Q: What does HSE06 give for C49 HfGe2?
A: The V/N is 17.8 Å3/atom.
In experiments on it, the volume is 18.03 Å³/atom (diffraction).

Task: estimate the r²SCAN result for CrNbC2 [Pmm2].
Answer: V/N 9.9 Å3/atom

Task: estimate the r²SCAN result for MgW4AlC2 (magnesium tungsten aluminum carbide) [P-6m2].
Answer: V/N 13.6 Å3/atom

Q: What does SevenNet-0 (machine-learned potential) give for the Sc-Cu-Au compound ScCu4Au [F-43m]?
A: The V/N is 14.2 Å3/atom.

Q: What does PBEsol give for Hf2In2N (hafnium indium nitride) [R-3m]?
A: The V/N is 18.3 Å3/atom.

Task: estimate the r²SCAN result for ordered MgS0.4Te0.6 [I-4m2].
Answer: V/N 28.8 Å3/atom

Task: estimate the EAM (force field) result for the Ni-Cu compound NiCu [R-3m].
Answer: V/N 11.4 Å3/atom

Q: What does SevenNet-l3i5 (machine-learned potential) give for B2 YIr [Pm-3m]?
A: The V/N is 20.3 Å3/atom.
As measured, it has a volume of 19.65 Å³/atom (diffraction).

Task: estimate the HSE06 result for Pb4CdTe5 [Immm].
Answer: V/N 33.3 Å3/atom

Q: What does r²SCAN give for Ba2SrRuO6 (barium strontium ruthenium oxide) [I4/m] (remark: not the ground state)?
A: The V/N is 15.5 Å3/atom.

Q: What does LDA give for Sc2AsTe [P63/mmc] (-1% biaxial strain in the (0001) plane)?
A: The V/N is 21.2 Å3/atom.

Q: What does LDA give for the Mg-Hf-Cu compound MgHfCu2 [P4/mmm]?
A: The V/N is 15.4 Å3/atom.

Task: estimate the HSE06 result for La2AgF8 (lanthanum silver fluoride) [C2/m].
Answer: V/N 17.2 Å3/atom

Q: What does r²SCAN give for BAl3P2As2 [Pmm2]?
A: The V/N is 19.3 Å3/atom.

Task: estimate the HISS result for the Ti-Mo-Al compound TiMoAl [P63/mmc].
Answer: V/N 15.3 Å3/atom

Q: What does PET-MAD-S 1.6 (machine-learned potential) give for AlGa3NSb3 [Pmm2]?
A: The V/N is 23.7 Å3/atom.

Task: estimate the r2SCAN+D3(BJ) result for BeO2 (beryllium oxide) [Pa-3].
Answer: V/N 6.5 Å3/atom

Q: What does r2SCAN+D3(BJ) give for HfSe2 (hafnium selenide) [R-3m] (at 1 GPa)?
A: The V/N is 24.9 Å3/atom.

Task: estimate the PET-OMAD-S+D3(BJ) (machine-learned potential) result for AlInCuLiS4 [I-4].
Answer: V/N 19.3 Å3/atom

Q: What does PET-OMat-S (machine-learned potential) give for the Co-Al compound CoAl [P213]?
A: The V/N is 12.1 Å3/atom.

Q: What does LDA give for Zn4PbSeTe4 [R3m]?
A: The V/N is 28.3 Å3/atom.

Q: What does SevenNet-0 (machine-learned potential) give for CdZn2Te3 [Cm]?
A: The V/N is 31.6 Å3/atom.

Q: What does N12 give for CdSnS2 (cadmium tin sulfide) [C2/m] (+2.4% biaxial strain in the (001) plane)?
A: The V/N is 22.5 Å3/atom.

Task: estimate the r2SCAN+SOC result for La2SrSe2F4 [I4/mmm].
Answer: V/N 19.2 Å3/atom

Task: estimate the HSE06 result for the Ba-Pt-Au compound Ba2PtAu [Amm2] (at 3 GPa).
Answer: V/N 29.8 Å3/atom

Q: What does HSE06 give for Mg2Sc6C (magnesium scandium carbide) [Fm-3m]?
A: The V/N is 21.9 Å3/atom.

Task: estimate the optPBE-vdW result for YRu2Cu2C (yttrium ruthenium copper carbide) [P4/mmm].
Answer: V/N 14.8 Å3/atom

Task: estimate the r²SCAN result for the La-Zn-Al compound LaZnAl3 [I-4m2].
Answer: V/N 20.7 Å3/atom

Q: What does PET-OMat-S (machine-learned potential) give for Nb4GeSn3 [P-43m]?
A: The V/N is 29.9 Å3/atom.

Task: estimate the OFR2 result for Lu3ScB8 (lutetium scandium boride) [P6/mmm] (+2% biaxial strain in the (11-20) plane).
Answer: V/N 11.2 Å3/atom

Task: estimate the PET-OMat-S (machine-learned potential) result for the Fe-Al compound Fe2Al3 [P-3m1].
Answer: V/N 14.3 Å3/atom

Q: What does PBEsol give for WNi6Sn [P4/mmm]?
A: The V/N is 12.0 Å3/atom.